Simulation summary

spinel GeNi₂O₄ | DFT (PBEsol) | calculated bandgap: 0.60 eV
orthorhombic MgGeN2 (Pna21), (100) surface, 5.5 Å film | PBE+D3 (remark: doubtful: it includes the strain energy of another functional's geometry) | E_surf: 1.87 J/m2
BaCr₂As₂ (I4/mmm, tetragonal) | DFT (PBEsol) (remark: not the ground state) | a-axis length: 4.031 Å | unit-cell edge length c: 12.85 Å | ρ_calc: 6.222 g/cm³ | mean NN distance: 2.617 Å | shortest interatomic contact: 2.418 Å [experimental value: a = 3.95, c = 13.605 Å (ThCr2Si2 type tetragonal, 2 K, powder neutron diffraction)]
Ga₂PAs (Pmn2₁, orthorhombic), (100) slab, thickness t = 3.9 Å | DFT (PBE) | conduction band minimum below the vacuum level: 3.69 eV
Fe₂Co (Fmmm, orthorhombic), (100) slab, thickness t = 5.7 Å | MEAM (force field) | E_surf: 2.38 J/m2
PbC2O4 (P-1), sheet, 2 layers | rev-vdW-DF2 | ionization potential: 5.89 eV
ScGeSbTe4 (R3m), sheet, 1 layer | rev-vdW-DF2 (remark: doubtful) | ionization potential: 5.07 eV
scheelite-type CaSeO₄ | DFT (PBE) | a-axis length: 5.119 Å | unit-cell edge length c: 11.89 Å | ρ_calc: 3.903 g/cm³ | mean NN distance: 1.809 Å | mean separation ⟨d⟩ between selenium and its 4 closest neighbors: 1.678 Å [experimental value: a = 5.054, c = 11.678 Å (single crystal, single-crystal X-ray diffraction), density = 3.93 g/cm³ (tetragonal)]
TiMoN2 (P-3m1), neutral Ti vacancy, 36-atom cell | DFT (PBEsol) | DOS near E_F (about ±0.4 eV): 0.447 states/eV per atom
MgZn2O3 (P-3m1), under +3% of biaxial strain in the (0001) plane ({111} on the underlying cubic axes) | DFT (PBEsol) | a-axis length: 3.102 Å | unit-cell edge length c: 7.174 Å
AsPS₃ (P2₁/c, monoclinic) | PET-OMat-S+D3(BJ) (machine-learned potential) | wavenumber of the lowest-lying optical phonon at the Brillouin zone centre (negative if imaginary): 31.68 cm-1
ZnHgTe₂ (R3m, rhombohedral), (11-20) slab, thickness t = 11.3 Å | DFT (PBE) | ionization potential: 5.06 eV